| crystal | space group | case | measured | functional | remark | result |
|---|---|---|---|---|---|---|
| alpha-KBH4 | F-43m, #216 | -2% uniaxial strain along [110] | unstrained KBH4 (P42/nmc): volume = 12.01 Å³/atom (diffraction) | PBE | - | volume per atom 12.5 A^3/atom |
| PtCuAl3 | P3m1, #156 | - | - | EAM (force field) | doubtful: it relaxed to a cell whose proportions differ from the given one's by over 8% | softest optical mode frequency at q = 0 (negative if unstable) 61.62 cm-1 |
| MnOF | Pnma | -0.5% biaxial strain in the (100) plane | - | rev-vdW-DF2 | - | magnetization M 1.33 μ_B/atom |
| B3Al2Sb5 | Imm2, #44 | - | - | SevenNet-0 (machine-learned potential) | without LO-TO splitting | maximum zone-center phonon frequency (no LO-TO splitting) 525 cm-1 |
| LaBi | Fm-3m, #225 | - | - | PBEsol | - | density of states within about 0.2 eV of the Fermi energy 0.155 states/eV per atom; average band velocity magnitude at EF 5.200 10⁵ m/s; arithmetic mean of the Voigt and Reuss shear moduli 28.20 GPa; Hill-averaged Young's modulus 71.69 GPa; elastic constant C11 132.0 GPa; elastic constant C12 12.36 GPa |
| ordered Sn0.5Ge0.5S | R3m, #160 | - | - | WC | - | reciprocal of the direction-averaged inverse hole effective mass 0.179 m₀ |
| NiS | Fm-3m, #225 | +1% biaxial strain in the (001) plane | unstrained NiS (hexagonal NiAs-type, low-temperature phase, P63/mmc): band gap = 0.15 eV (single crystal, optical reflectivity) | revPBE | - | computed E_gap 0.00 eV |
| ScInYN3 | P-3m1, #164 | -0.75% biaxial strain in the (0001) plane | - | PBE | - | reciprocal of the direction-averaged inverse hole effective mass 0.426 m₀; elastic strain energy 1.903 meV per atom; half-trace of the in-plane stress tensor (compression negative) -2.983 GPa |
| ZrTi2GeO8 | P2, #3 | - | - | LDA | - | computed direct gap Eg,dir 2.671 eV |
| LuScTaNbO8 | P2, #3 | +4.5% biaxial strain in the (010) plane | - | PBE | - | volume per atom 12.9 A^3/atom |
| ordered Hf0.5Zr0.5O2 | P-4m2, #115 | at 9 GPa | - | PET-OMat-S (machine-learned potential) | - | softest optical mode frequency at q = 0 (negative if unstable) 117.3 cm-1 |
| TaMoC2 | P-3m1, #164 | on the lattice of TaNbC2 | - | revTPSS | - | density of states within about 0.2 eV of the Fermi energy 0.605 states/eV per atom; average band velocity magnitude at EF 3.484 10⁵ m/s |
| K4Pd3AuPb4 | C222, #21 | - | - | SevenNet-0 (machine-learned potential) | - | arithmetic mean of the Voigt and Reuss shear moduli 10.69 GPa; Hill-averaged Young's modulus 28.53 GPa |
| Hf4AuAgAl6 | C2/m | +1% biaxial strain in the (001) plane | - | MACE-MPA-0 (machine-learned potential) | - | elastic strain energy 2.982 meV per atom; half-trace of the in-plane stress tensor (compression negative) 2.667 GPa |
| PtCd2Zn | P4/mmm, #123 | -1% uniaxial strain along [001] | - | optB88-vdW | - | volume per atom 18.6 A^3/atom |
| MnFe4SiP2 | I4/mcm, #140 | - | - | PBE | - | maximum atom-resolved spin moment 1.720 μB |
| NbNiSi4 | R-3m | - | - | PBEsol | - | volume per atom 14.6 A^3/atom |
| Fe4CoPt2Ni | Cm, #8 | - | - | PBEsol | - | a-axis length 8.093 Å; cell length b 3.694 Å; length of lattice vector c 7.288 Å; ρ_calc 12.48 g/cm^3; average distance from each atom to its closest neighbor 2.481 Å; interaxial angle β in the conventional cell 116.7 deg |
| ZnHgS2 | P4/mmm | - | - | r2SCAN | - | density of states within about 0.2 eV of the Fermi energy 0.236 states/eV per atom; average band velocity magnitude at EF 6.145 10⁵ m/s |
| NbAs | I4_1md, #109 | - | Debye temperature = 450 K (Weyl semimetal phase, single crystal, calorimetric, thermal relaxation calorimetry) | PBEsol | - | elastic constant C44 91.98 GPa; polycrystalline Poisson's ratio ν (Hill average) 0.273; aggregate compressional wave velocity VP 6.129 km/s; transverse acoustic velocity vT in polycrystalline form 3.424 km/s; ΘD (elastic) 439.6 K |
| Sr2TiTaO6 | P4/mmm | - | - | PBE | - | volume per atom 12.9 A^3/atom |
| YScGaN3 | C2/m | on the lattice of YScAlN3 | - | MS2 | - | computed E_gap 0.85 eV |
| MgCdGeSiO6 | R3 | - | - | PBE0@PBE | - | computed direct gap Eg,dir 5.813 eV |
| InGaS2 | P63mc | - | - | PBE+D3(BJ) | - | average electron effective mass 0.16 m₀ |